DFT results

Q: What does r²SCAN+rVV10 give for Zr substituting for Nb in NbSiAs (space group P4/nmm) (1 in 8) (remark: doubtful: it includes the strain energy of another functional's geometry)?
A: The substitution energy is -0.5 eV.

Q: What does DFT-PBE give for L12 Rh3Ti?
A: The density of states within about 0.4 eV of the Fermi level is 0.869 states/eV per atom.

Task: estimate the SevenNet-l3i5 (machine-learned potential) result for a (010)-oriented surface of NbTaAsP (space group Imm2) (5.1 Å thick).
Answer: surface energy 2.2 J/m2

Task: estimate the DFT-PBE result for the V_Ge⁰ defect in Ge3Si3N8 (space group P-6) (28-site supercell, all Δμ = 0 relative to the elemental phases) (remark: doubtful: it includes the strain energy of another functional's geometry).
Answer: formation energy 8.8 eV

Q: What does DFT-r2SCAN give for a neutral Sn vacancy in SnSi3Ge4 (space group P-43m) (32-atom cell)?
A: The mean outward shift of the defect site's first shell of neighbours is -0.261 Å and the largest shift of a host atom is 0.261 Å.

Task: estimate the DFT-PBE result for a sheet of WSSe (space group R3m) (1 layer) (remark: doubtful).
Answer: electron affinity 3.9 eV

Q: What does DFT (LDA) give for an atomically thin sheet of rhombohedral Bi2Se3 (space group R-3m) (1-layer slab)?
A: The electron effective mass is 0.10 m_e.

Q: What does HSE06@PBE give for an atomically thin sheet of GeAsSe (space group Pnna) (1-layer slab)?
A: The calculated smallest direct gap is 2.762 eV.

Task: estimate the DFT-r2SCAN result for a neutral In vacancy (site 3 of 4) in In2AlN2P (space group Cm) (36-atom cell).
Answer: mean outward shift of the defect site's first shell of neighbours -0.166 Å and largest shift of a host atom 1.051 Å

Q: What does revPBE give for TiSiCSn (space group P3m1)?
A: The density of states within about 0.4 eV of the Fermi level is 0.753 states/eV per atom, the spin polarisation near the Fermi level is 25.37 % and the largest spin moment on one atom is 1.919 μB.

Q: What does MACE-MPA-0 (machine-learned potential) give for Ti2LaKO6 (space group I-42m) (remark: without LO-TO splitting)?
A: The highest zone-center phonon is 784 cm-1.

Q: What does DFT-PBEsol give for the (110) surface of MnAu2 (space group I4/mmm) (11.8 Å film)?
A: The calculated band gap is 0.0 eV.

Task: estimate the PBE+D4 result for an atomically thin sheet of Ga2TeS.
Answer: calculated band gap 1.5 eV

Q: What does DFT-r2SCAN give for the V_Pt⁰ defect in SnPtCdLi (space group F-43m) (32-site supercell, all Δμ = 0 relative to the elemental phases)?
A: The formation energy is 1.9 eV.

Q: What does DFT-PBE give for the Ag_Si defect in GeSiO4 (space group Cmmm) (substituted fraction x = 1/4)?
A: The lattice constant a is 6.281 Å, the lattice constant b is 6.273 Å, the lattice constant c is 2.875 Å, the mean distance from the doped site to its 6 nearest neighbours is 2.035 Å and the change in volume per atom is 5.742 %.

Q: What does DFT-PBEsol give for a (100)-oriented surface of AlMgB4 (space group Immm) (6.1 Å thick)?
A: The work function is 4.7 eV.

Q: What does DFT-HSE06 give for an atomically thin sheet of CrSe2?
A: The largest spin moment on one atom is 2.879 μB.

Q: What does revPBE give for InAlGa2Y2N6 (space group P1)?
A: The energy of mixing from YGaAlN3 and YGaInN3 in the Cm structure is -6.963 meV/atom.

Task: estimate the DFT-PBE result for the V_Ag⁰ defect (next to 8 Ag, 1 Bi, 1 Ga and 2 In) in BiGaInAg9 (space group P3) (36-site supercell, all Δμ = 0 relative to the elemental phases).
Answer: formation energy 0.5 eV

Q: What does DFT-PBE give for the S_Se defect in TlNi2Se2 (space group I4/mmm) (substituted fraction x = 1/10)?
A: The density of states within about 0.4 eV of the Fermi level is 0.949 states/eV per atom.

Task: estimate the WC result for GaB2Al3As6 (space group P31m).
Answer: hole mass (harmonic mean over directions) 0.226 m_e

Task: estimate the DFT-PBE result for a (11-20)-oriented surface of NbAlN2 (space group R-3m) (5.7 Å thick) (remark: doubtful: it includes the strain energy of another functional's geometry).
Answer: surface energy 2.7 J/m2

Q: What does DFT (LDA) give for InAg2 (space group R3m)?
A: The density of states within about 0.2 eV of the Fermi level is 0.298 states/eV per atom and the mean Fermi velocity is 10.64 10⁵ m/s.

Q: What does PBE+rVV10L give for the V_Se⁰ defect in Nb2S2SeTe (space group P3m1) (24-site supercell, all Δμ = 0 relative to the elemental phases) (remark: doubtful: it includes the strain energy of another functional's geometry)?
A: The formation energy is 2.3 eV.

Experiment gives MgSiAs2 (I-42d) a = 5.908, c = 10.6 Å.
Task: estimate the DFT-PBEsol result for chalcopyrite MgSiAs2.
Answer: density 3.591 g/cm³, mean distance to the nearest neighbour 2.425 Å, lattice constant a 5.936 Å, lattice constant c 10.62 Å and mean distance from Mg to its 4 nearest neighbours 2.618 Å

Task: estimate the DFT-r2SCAN result for AlGa3In2Sb3As3 (space group Cm).
Answer: formation energy -0.3 eV/atom

Q: What does DFT-r2SCAN give for the Si_C⁰ defect (site 3 of 3) in SiC (space group C2) (30-atom cell, C-rich growth conditions) (remark: doubtful: it includes the strain energy of another functional's geometry)?
A: The formation energy is -1.1 eV.

Task: estimate the PET-MAD-S 1.6+D3(BJ) (machine-learned potential) result for Al6As2PSb3 (space group Cm).
Answer: formation energy -0.4 eV/atom

Q: What does PBE+D3 give for a neutral In vacancy (site 2 of 5) in In5GaN6 (space group P3m1) (36-atom cell)?
A: The calculated gap between filled and empty levels is 0.000 eV.

Task: estimate the DFT-PBE result for a (001)-oriented surface of rock-salt BiSc (9.0 Å thick) (remark: doubtful: it includes the strain energy of another functional's geometry).
Answer: surface energy 0.5 J/m2

Q: What does MACE-MPA-0 (machine-learned potential) give for the V_Zn⁰ defect (site 5 of 7) in Zn7MgO8 (space group P3m1) (48-site supercell, all Δμ = 0 relative to the elemental phases)?
A: The formation energy is 4.4 eV.

Q: What does rVV10 give for In2SeS (space group R3m) (remark: doubtful: the gap is so narrow that the bands may be crossed or inverted)?
A: The calculated smallest direct gap is 0.132 eV.